TiBi2FeO6 in R-3, +1.5% biaxial strain in the (0001) plane by PBEsol → density of states within about 0.2 eV of the Fermi level 0.301 states/eV per atom, spin polarisation near the Fermi level -99.95 %, largest spin moment on one atom 3.572 μB, energy relative to the unstrained cell 3.980 meV/atom, mean in-plane stress, positive in tension 4.078 GPa
LiLa2RuO6 in C2/m by r2SCAN → formation energy -2.8 eV/atom
ordered Sn0.25Ge0.75O2 in C2/m, -2% uniaxial strain along [100] by GLLB-SC → hole mass (harmonic mean over directions) 1.594 m_e
Co (cobalt metal) in I4/mmm by EAM (force field) (remark: doubtful) → volume 11 Å³/atom [observed: Co (Fm-3m): volume 11.13 Å³/atom (291 K, diffraction)]
Nb5Mn4Ru in P4/mmm by PBEsol → formation energy -0.2 eV/atom
Pt2CoAl3 in P4/mmm by r2SCAN → bulk modulus 205 GPa
Ti2Co3Ir in R-3m by r2SCAN → formation energy -0.3 eV/atom
NbPd2 in Immm, at 9 GPa by r2SCAN → lattice constant a 2.786 Å, lattice constant b 3.888 Å, lattice constant c 8.298 Å, density 11.30 g/cm³, mean distance to the nearest neighbour 2.763 Å, shortest distance from Nb to its first shell of neighbours 2.763 Å
Al3MoC4 in R-3m by PET-MAD-S 1.6 (machine-learned potential) → shear modulus (Hill average) 80.91 GPa, Young's modulus (Hill average) 216.6 GPa, elastic constant C11 317.2 GPa, elastic constant C12 179.6 GPa, elastic constant C13 166.5 GPa, elastic constant C33 354.8 GPa
K3AsP2 in C2/c, +0.8% uniaxial strain along [100] by r2SCAN → computed smallest direct gap 0.768 eV
VRu5 in Cmmm by MACE-MPA-0 (machine-learned potential) → bulk modulus 285 GPa
Sc4SiSe3 in Cmmm by r2SCAN → bulk modulus 83 GPa
Zr4NbGa3 in I4/mmm by MACE-MPA-0 (machine-learned potential) → lowest optical phonon at the zone centre (negative if imaginary) 81.44 cm⁻¹
Ti2PBi in P63/mmc, on the lattice of Ti2PSb by r2SCAN → density of states within about 0.2 eV of the Fermi level 0.353 states/eV per atom
ordered In2CS0.5Se0.5 in I-4 by PET-OMat-S+D3(BJ) (machine-learned potential) → volume 21 Å³/atom
SrCu2O2 in I41/amd, -1% biaxial strain in the (001) plane by r2SCAN → lattice constant a 5.402 Å, lattice constant c 9.914 Å, density 5.665 g/cm³, mean distance to the nearest neighbour 1.967 Å, shortest distance from Sr to its first shell of neighbours 2.465 Å, longest distance from Sr to its first shell of neighbours 2.701 Å [observed: unstrained SrCu2O2 (I41/amd): a = 5.48, c = 9.82 Å, density 5.51 g/cm³ (single crystal, direct density measurement)]